First-principles data

SevenNet-l3i5+D3(BJ) (machine-learned potential) gives TiO2-II (Pbcn) a lowest q = 0 optical phonon frequency ν_opt (minus sign if imaginary) of 129.3 cm⁻¹.
WC gives hexagonal BaAgAs (P63/mmc) (remark: doubtful: the gap is so narrow that the bands may be crossed or inverted) a calculated bandgap energy of 0.07 eV.
HSE06@PBE gives GeSi2N4 (Pm) (+3% uniaxial strain along [010]) a calculated bandgap energy of 4.77 eV.
Experiment gives Fe0.5Ni0.5 (alloy, Fm-3m) an ordered moment of 2.54 μB (single crystal, for Fe, 300 K, disordered, neutron scattering). PBE gives L10 NiFe an average DOS within approximately ±0.2 eV of the Fermi level of 0.628 states/eV per atom, a near-E_F spin polarization of -43.98 %, a max. atomic spin moment m_s of 2.659 μ_B and a total-energy difference E − E_C2/m of -61.44 meV/atom.
PBE+D3(BJ) predicts that trigonal Bi3Te2Se (P3m1) (-2.4% (0001) biaxial strain, out-of-plane dimension fixed) has an average nearest-neighbor distance of 3.018 angstrom, a shortest center-to-vertex distance in the Bi coordination polyhedron of 2.876 angstrom and a longest Bi–X distance (X = first-shell neighbor) of 3.220 angstrom.
PBE predicts that SnSi6 (R3m) (on the lattice of GeSi6) has an average nearest-neighbor distance of 2.351 angstrom and an avg. NN distance at the Sn site (4 neighbors) of 2.491 angstrom.
As measured, ScRu (Pm-3m) at ambient pressure has a volume of 16.43 Å³/atom (diffraction). TPSS gives B2 ScRu (Pm-3m) (pressurized to 2 GPa) an atomic volume of 16.1 Å^3/atom.
MACE-MPA-0+D3(BJ) (machine-learned potential) gives hexagonal Na3Cl2I (P-6m2) (remark: without LO-TO splitting) a maximum zone-center phonon frequency (no LO-TO splitting) of 243 cm⁻¹.
PET-MAD-S 1.6 (machine-learned potential) predicts that orthorhombic ordered Hf0.5Ti0.5O2 (Pmn21) has an atomic volume of 11.5 Å^3/atom.
r2SCAN predicts that Ba2ZrTiO6 (P4/mmm) (-1.6% uniaxial strain along [110]) has a cell length a of 4.096 angstrom, a length of lattice vector c of 8.200 angstrom, a ρ_calc of 6.154 g/cm^3, an average nearest-neighbor distance of 2.177 angstrom, a shortest center-to-vertex distance in the O coordination polyhedron of 1.952 angstrom and a longest O–X distance (X = first-shell neighbor) of 2.148 angstrom.
PBE predicts that rhombohedral Li2BiNbO6 (R-3) ((0001) in-plane biaxial strain of +1%) has a CBM effective mass of 0.72 mₑ.
PBE predicts that trigonal Cd6S3SeTe2 (P3m1) ((0001) in-plane biaxial strain of +4.5%) (remark: doubtful: the gap is so narrow that the bands may be inverted) has a CBM effective mass of 0.06 mₑ.